Simulation summary

SrGa2In2 (Imm2) was studied in PET-MAD-S 1.6 (machine-learned potential) (remark: without LO-TO splitting), where its highest Γ-point phonon frequency equals 201 cm-1. Within rigid-ion Morse (force field), cubic SrTiO3 (Pm-3m) (at 8 GPa) (remark: without LO-TO splitting) is found to have a highest Γ-point phonon frequency of 736 cm-1. When SrTiO3 (cubic perovskite, Pm-3m) at ambient pressure is measured, the highest zone-centre phonon is 546.1 cm⁻¹ (single crystal, 300 K, FTIR reflectivity). tetragonal HfZr3O8 (No. 111) was studied in PBEsol (remark: without LO-TO splitting), where its highest Γ-point phonon frequency equals 707 cm-1. trigonal Cd4S3Te (No. 156) was studied in PBEsol (remark: without LO-TO splitting), where its highest Γ-point phonon frequency equals 290 cm-1. trigonal Cd2SeTe (No. 156) (-1.5% biaxial strain in the (0001) plane) was studied in PET-MAD-S 1.6 (machine-learned potential) (remark: without LO-TO splitting), where its highest Γ-point phonon frequency equals 173 cm-1. trigonal InAlSb2 (No. 156) (on the lattice of GaAlSb2) was studied in PET-OMat-S (machine-learned potential) (remark: without LO-TO splitting), where its highest Γ-point phonon frequency equals 326 cm-1. rock-salt MgS was studied in PBE+D3(BJ) (remark: without LO-TO splitting), where its highest Γ-point phonon frequency equals 255 cm-1. Experimentally, it has a highest zone-centre phonon of 240 cm⁻¹ (infrared spectroscopy). Within PBE, ScAlN2 (P4/mmm) (+2% biaxial strain in the (001) plane, other dimensions held) (remark: without LO-TO splitting) is found to have a highest Γ-point phonon frequency of 602 cm-1. Within LDA, a two-dimensional structure of FeSe (+2% uniaxial strain along a shortest lattice vector, other dimensions held) (remark: doubtful; without LO-TO splitting) is found to have a highest Γ-point phonon frequency of 349 cm-1. Within r2SCAN, trigonal GaScN2 (No. 156) (remark: without LO-TO splitting) is found to have a highest Γ-point phonon frequency of 634 cm-1. orthorhombic SiGe (No. 51) (+2.4% biaxial strain in the (100) plane, other dimensions held) was studied in PBEsol (remark: without LO-TO splitting), where its highest Γ-point phonon frequency equals 458 cm-1. When Si0.5Ge0.5 (diamond-type random alloy, Fd-3m) is measured, the highest zone-centre phonon is 490 cm⁻¹ (film, 300 K, Raman scattering). Within PET-OMat-S (machine-learned potential), cubic TiRu (No. 221) (on the lattice of TiCo) (remark: without LO-TO splitting) is found to have a highest Γ-point phonon frequency of 272 cm-1. rhombohedral NaNbO3 (No. 160) was studied in PET-MAD-S 1.6 (machine-learned potential) (remark: without LO-TO splitting), where its highest Γ-point phonon frequency equals 615 cm-1. AgNO2 (Imm2) (+2.4% uniaxial strain along [100], other dimensions held) was studied in rVV10 (remark: without LO-TO splitting), where its highest Γ-point phonon frequency equals 1232 cm-1. Within revPBE, hcp Ni (remark: without LO-TO splitting) is found to have a highest Γ-point phonon frequency of 273 cm-1. Within LDA, orthorhombic Ga2BAs3 (No. 44) (remark: without LO-TO splitting) is found to have a highest Γ-point phonon frequency of 617 cm-1. trigonal AlBP2 (No. 156) was studied in PBEsol (remark: without LO-TO splitting), where its highest Γ-point phonon frequency equals 694 cm-1. trigonal Te2MoO9 (No. 164) was studied in MACE-MPA-0 (machine-learned potential) (remark: without LO-TO splitting), where its highest Γ-point phonon frequency equals 890 cm-1. Within PET-OMAD-S (machine-learned potential), tetragonal SnGeO4 (No. 119) (-1.2% uniaxial strain along [001]) (remark: without LO-TO splitting) is found to have a highest Γ-point phonon frequency of 778 cm-1. CuAu-ordered InGaSb2 (P-4m2) was studied in PBE (remark: without LO-TO splitting), where its highest Γ-point phonon frequency equals 188 cm-1. CuPt-ordered InGaP2 (at 0.5 GPa) was studied in GFN1-xTB (tight binding) (remark: without LO-TO splitting), where its highest Γ-point phonon frequency equals 347 cm-1. Experiment gives InGaP2 (alloy, F-43m) at ambient pressure a highest zone-centre phonon of 372 cm⁻¹ (infrared transmission). Within PBE, tetragonal CdZnSn2Sb4 (No. 82) (remark: without LO-TO splitting) is found to have a highest Γ-point phonon frequency of 174 cm-1. Within SevenNet-l3i5 (machine-learned potential), CsCl-type TaMo (remark: without LO-TO splitting) is found to have a highest Γ-point phonon frequency of 158 cm-1. tetragonal LiPbP (No. 131) was studied in PET-MAD-S 1.6 (machine-learned potential) (remark: without LO-TO splitting), where its highest Γ-point phonon frequency equals 590 cm-1. Within PBEsol, cubic K2MoO4 (No. 227) (remark: without LO-TO splitting) is found to have a highest Γ-point phonon frequency of 885 cm-1. Within MACE-MPA-0+D3(BJ) (machine-learned potential), tetragonal HfTiS4 (No. 141) (remark: without LO-TO splitting) is found to have a highest Γ-point phonon frequency of 462 cm-1. rock-salt NbC (No. 225) (-4.5% biaxial strain in the (111) plane, other dimensions held) was studied in PBEsol (remark: without LO-TO splitting), where its highest Γ-point phonon frequency equals 640 cm-1. Experiment gives unstrained NbC (Fm-3m) a zone-centre TO phonon of 17 THz (zone-centre optical mode, TO and LO not distinguished). Within MACE-MPA-0 (machine-learned potential), RbLi2CuO2 (I4mm) (remark: doubtful: it relaxed to a cell whose proportions differ from the given one's by over 8%; without LO-TO splitting) is found to have a highest Γ-point phonon frequency of 618 cm-1. Within SevenNet-0 (machine-learned potential), orthorhombic Hf3Pt2Si3 (No. 63) (remark: without LO-TO splitting) is found to have a highest Γ-point phonon frequency of 435 cm-1. rhombohedral Pb2SeTe (No. 166) (at 0.5 GPa) was studied in GFN1-xTB (tight binding) (remark: without LO-TO splitting), where its highest Γ-point phonon frequency equals 169 cm-1. Within SevenNet-l3i5 (machine-learned potential), monoclinic Sc2SnSiO7 (No. 8) (remark: without LO-TO splitting) is found to have a highest Γ-point phonon frequency of 1026 cm-1. Within MACE-MPA-0+D3(BJ) (machine-learned potential), tetragonal ZnSnO2 (No. 99) (remark: without LO-TO splitting) is found to have a highest Γ-point phonon frequency of 532 cm-1.